Calculated properties

Calculations on Cu₄Pt₄Au [Imm2, orthorhombic] with EAM (force field) yield a polycrystalline shear wave velocity of 1.714 km/s and a Debye characteristic temperature from elastic data of 242.3 K. With hybrid DFT (HSE06), we obtain for the (1 0 1) η-manganese(II) nitride surface (10.9-Å-thick slab) (remark: not the ground state) an electronic density of states near the Fermi level (within about 0.2 eV) of 0.157 states/eV per atom, a spin polarization near the Fermi level of -61.45 % and a maximum site-projected spin moment of 3.999 μB. Calculations on ordered Cs₁.₅Na₁.₅As [R3̄m, rhombohedral] with DFT (r2SCAN) yield a ΔEf of -0.46 eV/atom. Calculations on the (1 1 0) CrAl surface [Imma, orthorhombic] (3.7-Å-thick slab) with DFT (PBEsol) yield an electronic density of states near the Fermi level (within about 0.2 eV) of 0.842 states/eV per atom. With DFT (PBEsol), we obtain for V(Br)⁰ (site 3 of 3) in ordered K₀.₄Li₀.₆Br [C2/m, monoclinic] (simulation box of 30 atoms) (remark: doubtful: the cell's symmetry or starting geometry may have kept it from a lower structure) an average displacement of first-nearest-neighbor atoms away from the defect site of 0.315 Å and a maximum host-atom displacement of 0.719 Å. Calculations on Sn(Ge) in scandium monogermanide [C2/c, monoclinic] (1 in every 14 substituted) with WC (remark: doubtful: it includes the strain energy of another functional's geometry) yield an energy of substitution of 0.74 eV. With DFT (r2SCAN), we obtain for the (1 0 0) NbMo₂Al₈ surface [C2/m, monoclinic] (4.5-Å-thick slab) a surface energy of 2.17 J m⁻². Calculations on Ca(Ni) in gamma-nickel orthosilicate (1 in every 16 substituted) with DFT (r2SCAN) yield an a-axis length of 8.084 Å, an average distance from the dopant site to its 6 nearest neighbors of 2.219 Å and a relative change in mean atomic volume of 1.585 %. Calculations on La(Sr) in Sr₂VPO₇ [Cm, monoclinic] (1 in every 6 substituted) with DFT (PBEsol) yield an energy of substitution of -0.09 eV. With DFT (r2SCAN), we obtain for the (0 1 0) BaAg₅Zn₂ surface [Immm, orthorhombic] (11.4-Å-thick slab) a workfunction of 3.60 eV. Calculations on CuAlSTe [Cc, monoclinic] with GAM yield a bulk modulus K of 47 GPa. With DFT (PBEsol), we obtain for the (101̄0) KRhSe₂ surface [P3̄m1, trigonal] (13.2-Å-thick slab) an electron affinity (EA) of 3.40 eV. With PBEsol+DMFT, we obtain for the (1 0 0) Zn₂VO₄ surface [C2/m, monoclinic] (10.2-Å-thick slab) a largest local d moment surviving at long times in the paramagnet of 1.005 μB and a largest instantaneous d-shell magnetic moment of 1.540 μB. With DFT (r2SCAN), we obtain for a neutral H interstitial in TiCu3S4 [P-43m] (32-atom cell) an electronic density of states near the Fermi level (within about 0.4 eV) of 0.601 states/eV per atom. Calculations on Bi(S) (site 2 of 7) in Ag₄HgGe₂S₇ [Cc, monoclinic] (1 in every 14 substituted) with DFT (PBEsol) (remark: doubtful) yield a total spin moment per cell of 0.222 μB and a maximum site-projected spin moment of 0.045 μB. With DFT (r2SCAN), we obtain for the (001) surface of Ru6Al5P [Immm] (18.8 Å film) a surface energy of 2.46 J m⁻². Calculations on the (101̄0) IrCo₂NiGa₄ surface [R3̄m, rhombohedral] (3.6-Å-thick slab) with r²SCAN+rVV10 yield a workfunction of 4.47 eV. Calculations on V(Y)⁰ in LiYS₂ [I4₁/amd, tetragonal] (simulation box of 32 atoms) with hybrid DFT (HSE06) yield a calculated largest energy gap near the Fermi level of 2.129 eV, a calculated occupied-unoccupied gap of 0.000 eV and a maximum site-projected spin moment of 0.617 μB. Calculations on V(Se)⁰ in a sheet of Zr₂TiSe₆ (simulation box of 36 atoms) with DFT (PBEsol) yield a workfunction of 5.12 eV. With DFT (r2SCAN), we obtain for the (1 1 0) Fe₅Ir surface [P4/mmm, tetragonal] (7.9-Å-thick slab) an average nearest-neighbor distance of 2.474 Å, a separation of the film's two opposite outermost atomic planes of 6.277 Å and a smallest interatomic separation of 2.429 Å. Calculations on NiPtTe₁₀ [C2/m, monoclinic] with DFT (PBEsol) yield a volume per atom of 27.6 Å^3/atom. Calculations on Cs2CaI2Cl2 [I4/mmm] with DFT (PBEsol) yield a direction-averaged hole mass mh (harmonic mean) of 1.211 m_e. Calculations on Ni substituting for Ir in Ba2Ir2BSn2 [C2/m] (1 in 8) with PET-OMat-S (machine-learned potential) yield an energy of substitution of 0.72 eV. Calculations on S substituting for O (next to 1 Ga and 2 Ta) in wolframite-type GaTaO4 [P2/c] (6.25% S) with hybrid DFT (HSE06) yield a calculated largest energy gap near the Fermi level of 3.522 eV and a calculated occupied-unoccupied gap of 3.522 eV. In the lab, undoped GaTaO4 (P2/c) shows a band gap of 4.61 eV (powder, diffuse reflectance). With DFT (PBEsol), we obtain for CdHg₄S₂Se₃ [Cm, monoclinic] a volume per atom of 27.4 Å^3/atom. With DFT (r2SCAN), we obtain for Hf(Y) in LaYSeS [R3m, rhombohedral] (1 in every 7 substituted) an energy of substitution of 2.22 eV. Calculations on I substituting for Se (site 2 of 3) in Ba6SSe5 [C2/m] (1 in 15) with r²SCAN+D3(BJ)-ATM yield a calculated largest energy gap near the Fermi level of 2.377 eV and a calculated occupied-unoccupied gap of 0.000 eV. Calculations on the (0 1 0) Zr₃Ti₂TaN₆ surface [C2/m, monoclinic] (14.0-Å-thick slab) with r²SCAN+SOC yield an electronic density of states near the Fermi level (within about 0.2 eV) of 0.420 states/eV per atom. Calculations on dititanium nitride [P3̄1m, trigonal] with DFT (PBEsol) yield a volume per atom of 11.9 Å^3/atom. In experiments on Ti2N (I41/amd), the volume is 12.58 Å³/atom (diffraction). Calculations on In₂Al [Fddd, orthorhombic] with DFT (LDA) yield an electronic density of states near the Fermi level (within about 0.4 eV) of 0.445 states/eV per atom. Calculations on Pt substituting for Ta in TaS2 [R-3m] (1 in 8) with rVV10 yield an energy of substitution of 2.82 eV. With SevenNet-0 (machine-learned potential), we obtain for cobalt phosphoselenide [Pbca, orthorhombic] a volume per atom of 14.9 Å^3/atom.